Formula	Symmetry	System	Theory	Result	experimental value
monoclinic Nb2W2As3P5	Cm	-	DFT (r2SCAN)	formation energy per atom -0.46 eV per atom	-
tetragonal ThTc2Si2	I4/mmm	(001) in-plane biaxial strain of +0.8%	DFT (r2SCAN)	theoretical E_g 0.00 eV	-
tetragonal SrAl4	I4/mmm	-	DFT-PBE	density of states within about 0.2 eV of the Fermi energy 0.252 states/eV per atom; free-carrier plasma energy averaged over all directions 4.305 eV; bare in-plane plasma frequency ω_p,ab 5.001 eV; bare c-axis plasma frequency ω_p,c 2.361 eV; direction-averaged ρλ 22.07 10⁻¹⁶ Ω m²; (ρλ)_ab 16.84 10⁻¹⁶ Ω m²	-
orthorhombic LaMnSi2	Cmcm	(100) in-plane biaxial strain of +3.6%	RPBE	net spin moment 0.49 Bohr magnetons per atom	unstrained LaMnSi2 (Cmcm): saturation moment per atom 0.45 μB (powder, 4.2 K, magnetisation extrapolated to infinite field)
rhombohedral Sc2GaAlN4	R3m	-	PET-OMat-S (machine-learned potential)	C44 107.8 GPa; VRH Poisson's ratio 0.247; isotropic aggregate V_P 8.682 km s⁻¹; transverse sound velocity v_t of the polycrystalline aggregate 5.035 km s⁻¹; Debye temperature from elastic constants 764.0 K	-
hexagonal V3Sb2Se3	P-62m	+1.2% uniaxial deformation along [0001]	DFT-PBEsol	average transverse strain -0.263 %	-
fluorite CaF2	-	(001) in-plane biaxial strain of -1%	PET-OMat-S (machine-learned potential)	strain-induced change in total energy 1.554 meV/atom; ⟨σ_∥⟩ (tension positive) -1.800 GPa	-
tetragonal BaTiO3	P4mm	-	GW (G₀W₀@LDA)	theoretical E_g 3.39 eV	band gap 3.2 eV
Na6Li2Fe5O10	Cm	-	PBE+U	cell parameter a 8.478 Å; lattice parameter b 14.37 Å; unit cell dimension c 5.763 Å; interaxial angle β in the conventional cell 113.9 degrees	-
rhombohedral MgZn5S6	R3	-	DFT-PBEsol	electron effective mass 0.18 m₀	-
tetragonal CaSe2	I4/mmm	+2% uniaxial deformation along [001]	rVV10	atomic volume 27.4 Å³ per atom	-
trigonal Ga3Al5As8	P3m1	(11-20) in-plane biaxial strain of -2.4%	DFT (LDA)	electron effective mass 0.13 m₀	-